Experiment gives unstrained Sb2Se3 (orthorhombic, Pnma) a band gap of 1.2 eV. We ran PBE0@PBE on Sb2Se3 [Pnma] (+1% biaxial strain in the (100) plane) and found that its theoretical E_gap is 1.90 eV.

When TiPdCo2Si4 [Pm, monoclinic] (at 8 GPa) is calculated with PBE, the theoretical E_gap is 0.00 eV.

When a sheet of WMoS4 (+2% biaxial strain in its plane) is calculated with HSE06, the theoretical E_gap is 2.00 eV.

Experiment gives InTe (tetragonal TlSe-type, I4/mcm) a band gap of 0.4 eV (77 K, scanning tunnelling spectroscopy). When InTe [C2/m] is calculated with B3LYP (remark: doubtful: the step to a band edge, which was taken from another method's bands, may not hold here), the theoretical E_gap is 0.94 eV.

Experimentally, unstrained GaP0.5As0.5 (alloy, F-43m) has a band gap of 2.05 eV. We ran HSE06@PBE on CuAu-ordered Ga2PAs [P-4m2] (+2% biaxial strain in the (100) plane) and found that its theoretical E_gap is 1.17 eV.

When Hf2TiS3Se3 [P3m1] is calculated with LDA, the theoretical E_gap is 0.00 eV.

We ran PBE on a 2D sheet of SnScSbTe4 and found that its theoretical E_gap is 0.61 eV.

When Ga2AlAs3 [Imm2, orthorhombic] is calculated with HSE06, the theoretical E_gap is 1.85 eV.